First-principles data

Q: What does PET-OMat-S (machine-learned potential) give for monoclinic Nb4AlN5 (C2/m) (remark: without LO-TO splitting)?
A: The ω_max(Γ) is 636 cm-1.

Q: What does rev-vdW-DF2 give for hexagonal TaWS2Te2 (P-6m2)?
A: The D(E) averaged from about 0.2 eV below to about 0.2 eV above E_F is 0.613 states/eV per atom.

Q: What does GFN1-xTB (tight binding) give for alpha-Sn?
A: The atomic volume is 34.4 Å3/atom.
Measurements on it find a volume of 34.19 Å³/atom (diffraction).

Q: What does vdW-DF2 give for trigonal HfSnS2Se2 (P3m1)?
A: The calculated band gap is 0.32 eV.

Q: What does GGA-PBE give for trigonal Al2PAs (P3m1) (at 1 GPa)?
A: The atomic volume is 21.9 Å3/atom.

Q: What does GGA-PBEsol give for calcite-type GaBO3 (R-3c)?
A: The theoretical density is 4.962 g/cm^3, the mean nearest-neighbour distance is 1.503 Å, the a is 4.585 Å, the unit-cell parameter c is 14.18 Å and the avg. NN distance at the Ga site (6 neighbors) is 1.995 Å.
Experiment gives GaBO3 (R-3c) a = 4.566, c = 14.176 Å (single crystal, 100 K, single-crystal X-ray diffraction).

Q: What does GGA-PBEsol give for a free-standing 2D crystal of BAs?
A: The ionization potential (IP) is 4.96 eV.

Q: What does MACE-MPA-0 (machine-learned potential) give for monoclinic AlB5N6 (Cm) (+0.8% biaxial strain in the (001) plane)?
A: The atomic volume is 6.7 Å3/atom.

Task: estimate the PBE+D3(BJ) result for orthorhombic Ta3WS8 (Imm2).
Answer: theoretical density 7.349 g/cm^3, mean nearest-neighbour distance 2.444 Å, a 3.267 Å, b lattice parameter 24.02 Å, unit-cell parameter c 5.662 Å and avg. NN distance at the Ta site (6 neighbors) 2.459 Å

Q: What does optB88-vdW give for P2Se5 (Fdd2) (-2.4% biaxial strain in the (100) plane)?
A: The electron effective mass m* is 1.23 m_0.

Q: What does PET-OMAD-S (machine-learned potential) give for tetragonal Ga3P2As (P-4m2) (+0.75% uniaxial strain along [100])?
A: The strain energy is 0.430 meV atom⁻¹ and the stress along the uniaxial loading direction (positive for tension) is 0.845 GPa.

Task: estimate the DFT-LDA result for orthorhombic W3GeSi5 (Imm2) (remark: doubtful).
Answer: D(E) averaged from about 0.2 eV below to about 0.2 eV above E_F 0.115 states/eV per atom

Task: estimate the GGA-PBEsol result for trigonal TiSi2C2Sn (P3m1).
Answer: E_form 0.45 eV atom⁻¹

Task: estimate the r²SCAN result for trigonal Ba3CoV2O9 (P-3m1).
Answer: maximum spin magnetic moment on a single atom 2.680 μ_B

Q: What does GFN1-xTB (tight binding) give for rhombohedral IrCo3Si4 (R3) (-3% biaxial strain in the (0001) plane) (remark: without LO-TO splitting)?
A: The ω_max(Γ) is 429 cm-1.

Task: estimate the GGA-PBEsol result for PbZn3Se2Te2 (Pm) (on the lattice of HgZn3Se2Te2).
Answer: calculated minimum direct energy gap 0.922 eV

Task: estimate the LAK result for trigonal GaBNSb (P3m1).
Answer: calculated band gap 0.00 eV

Task: estimate the r²SCAN result for orthorhombic Pb3SnSe4 (Cmmm).
Answer: atomic volume 28.9 Å3/atom

Q: What does GGA-PBEsol give for monoclinic In3AlN3Sb (Pm)?
A: The E_form is -0.17 eV atom⁻¹.

Task: estimate the r2SCAN+D3(BJ) result for trigonal InGa3Te4 (P3m1).
Answer: calculated band gap 0.46 eV

Task: estimate the GGA-PBE result for monoclinic CoNi2Al3 (C2/m).
Answer: D(E) averaged from about 0.4 eV below to about 0.4 eV above E_F 0.614 states/eV per atom and E − E(P21/m ordering) 8.854 meV atom⁻¹

Q: What does SevenNet-l3i5 (machine-learned potential) give for Pr3ZnC (Pm-3m)?
A: The E_form is -0.11 eV atom⁻¹.

Q: What does r²SCAN give for cubic LiGa3 (Pm-3m) (remark: doubtful)?
A: The mean Fermi velocity ⟨v_F⟩ is 13.40 10⁵ m/s.

Task: estimate the r²SCAN result for monoclinic TiSi2O6 (C2).
Answer: calculated minimum direct energy gap 4.787 eV

Q: What does rev-vdW-DF2 give for hexagonal CrTaAs2Cl2 (P-6m2)?
A: The a is 3.094 Å, the unit-cell parameter c is 27.24 Å, the theoretical density is 6.670 g/cm^3 and the mean nearest-neighbour distance is 2.499 Å.

Task: estimate the GGA-PBEsol result for orthorhombic Pb3SnTi2O9 (Cmm2).
Answer: E_form -2.11 eV atom⁻¹

Q: What does PBE+U give for triclinic K4MnSi2O7 (P-1)?
A: The a is 6.308 Å, the b lattice parameter is 6.675 Å and the unit-cell parameter c is 6.943 Å.

Task: estimate the r2SCAN+D3(BJ) result for trigonal MgGeN2 (P3m1) (-1.6% uniaxial strain along [0001]).
Answer: calculated band gap 0.64 eV
When MgGeN2 (Pna21) is measured, the band gap is 4.28 eV (film, optical transmittance).

Task: estimate the MACE-MPA-0 (machine-learned potential) result for cubic LaYSc2O6 (Fm-3m).
Answer: bulk modulus B_0 164 GPa

Q: What does DFT-LDA give for zinc-blende BP (-4.5% uniaxial strain along [111], other dimensions held)?
A: The strain energy is 33.38 meV atom⁻¹ and the stress along the uniaxial loading direction (positive for tension) is -21.78 GPa.

Q: What does HSE03 give for a free-standing 2D crystal of WTeSe (+2.25% biaxial strain in its plane)?
A: The calculated band gap is 1.50 eV.

Task: estimate the optB88-vdW result for trigonal K3Cl2Br (P-3m1).
Answer: calculated minimum direct energy gap 4.871 eV